First-principles data

PET-MAD-S 1.6 (machine-learned potential) predicts that SnGeO4 (space group Cmmm) (-1.5% uniaxial strain along [010]) has a volume of 10.5 Å³ per atom.

MACE-MPA-0 (machine-learned potential) gives Co2 Ru1 Si6 (space group Immm) (remark: doubtful: it relaxed to a cell whose proportions differ from the given one's by over 8%) a volume of 13.6 Å³ per atom.

MACE-MPA-0 (machine-learned potential) predicts that GaPO4 (space group C2221) has a volume of 15.5 Å³ per atom. When it is measured, the volume is 13.89 Å³/atom (diffraction).

PBEsol predicts that ScBiO2Te (space group I4mm) has a volume of 17.8 Å³ per atom.